formula	space group	case	experimental value	method	remark	average electron effective mass [m0]
BaTeF6	Fdd2	-	-	r²SCAN	-	3.73
orthorhombic Pb2TiSnO6	Amm2	+6.75% shear, axes [001] and [010]	-	PBE	-	0.44
rhombohedral Ag2TaNbO6	R3	-	-	PBEsol	-	0.60
Sc2InGaS6	R3	-	-	PBEsol	doubtful	1.06
cubic Ga2Ge2O7	Fd-3m	-	-	PBEsol	-	0.16
Li2TaNbO6	R3	-	-	PBEsol	doubtful	3.38
Li7NbO6	R3	+2% biaxial strain in the (0001) plane	-	PBE	doubtful	2.62
rhombohedral MnS	R-3m	+3.6% (0001) biaxial strain	-	PBEsol	doubtful	0.83
monoclinic PbSbS2Br	C2/m	-	-	r2SCAN+rVV10	-	0.35
rhombohedral AlBN2	R3m	-	-	TPSS	-	0.42
tetragonal PbTi2SnO6	P4/mmm	-	-	SCAN	doubtful	0.70
trigonal TiSi3O8	P3m1	-	-	r²SCAN	doubtful	4.90
monoclinic ordered W0.2Mo0.8S2	Cm	+1% (100) biaxial strain	-	PBE+D3(BJ)	doubtful	0.65
InGaP2	Cm	+0.75% uniaxial strain along [100]	InGaP2 (alloy, F-43m): electron mass = 0.092 m_e (film, optically detected cyclotron resonance)	PBE	-	0.07
orthorhombic BaSrHfZrO6	Pmmm	ε_[001] = -0.5%, uniaxial	-	PBEsol	-	0.48
InP2N3	Cm	-	-	PBE	-	0.28
orthorhombic SiSe2	-	+1% (100) biaxial strain	-	rev-vdW-DF2	-	0.60
orthorhombic Ca2PbO4	Pbam	-	-	PBEsol	-	0.37
PtPdF8	C2	-0.5% uniaxial strain along [100]	-	PBEsol	doubtful: the k-points may have missed a band edge, or a crossing of bands	3.66
wurtzite InP	P6_3mc	ε_[0001] = +3%, uniaxial	InP (P63mc): electron mass = 0.078 m_e (nanostructure, along c, magneto-photoluminescence up to 29 T)	revPBE	doubtful: the gap is so narrow that the bands may be inverted	0.03
hexagonal K3Cl2I	P-6m2	2 GPa	-	WC	-	0.42
tetragonal ZnSnO2	P4mm	-	-	PBE	doubtful	0.32
monoclinic LaTa3O9	C2/m	ε_[010] = +2%, uniaxial	-	r²SCAN	doubtful	0.49
monoclinic CsLuS2O8	C2/m	+1.5% (100) biaxial strain	-	PBE+D3(BJ)	-	0.56